formula  space group  case  functional  result  expt.
ordered MgHf0.5Zr0.5N2  P2/m  -  rev-vdW-DF2  calculated bandgap energy 1.30 eV  -
C7H4Cl2O  P2_1  (001) biaxial strain, ε = -1.5%  HSE06+D3  atomic volume 12.7 Å³ per atom  unstrained C7H4Cl2O (P21): volume 12.56 Å³/atom (120 K, diffraction)
TaTi4C5  I4/m  -  BEEF-vdW  density of states within about 0.2 eV of the Fermi energy 0.228 states/eV per atom  -
SnMnTlKI6  R3  -  PBEsol+SOC  CBM effective mass 0.68 m_0  -
NiAs-type MgTe  -  +1% axial strain in the [11-20] direction  DFT-PBEsol  CBM effective mass 0.28 m_0  -
GaNi3Co4  I4/mmm  (001) biaxial strain, ε = +1%  DFT-r2SCAN  net spin moment 1.09 μB/atom  -
rhombohedral graphite (C)  R-3m  -  DFT (LDA)  reflectance (589 nm) 28.27 %; n(589 nm) 2.603; k at 589 nm 1.238; n(193 nm) 0.916; k at 193 nm 0.464  C (diamond, Fd-3m): refractive index 2.4 (293 K)
In4NP2As  P3m1  -  vdW-DF-cx  calculated bandgap energy 0.00 eV  -